Simulation summary

Q: What does DFT (PBEsol) give for Ni1 Pt3 (P4/nmm, tetragonal)?
A: The volume per atom is 14 Å3/atom.

Task: estimate the DFT (PBEsol) result for lithium hydrosulfide (LiHS) (Pmc2_1, orthorhombic).
Answer: unit-cell parameter a 6.105 Å, unit cell dimension b 3.863 Å, c-axis lattice parameter 7.723 Å, crystal density 1.459 g/cm³ and average nearest-neighbour interatomic distance 1.726 Å
When LiHS (Pmc21) is measured, a = 6.149, b = 3.938, c = 7.834 Å (diffraction, on the paper's own axes). When LiHS (P42/mmc) is measured, the density is 1.38 g/cm³.

Task: estimate the hybrid DFT (HSE06) result for Ba2 Bi1 O6 Sb1 (R-3, rhombohedral) ((0001) biaxial strain, ε_∥ = +1%, ε_⊥ = 0).
Answer: computed E_gap 2.9 eV

Task: estimate the hybrid DFT (HSE06) result for Lu6 Se5 (C2/m, monoclinic) (biaxial ε_∥ = -1.6%, (001) plane).
Answer: computed E_gap 0.0 eV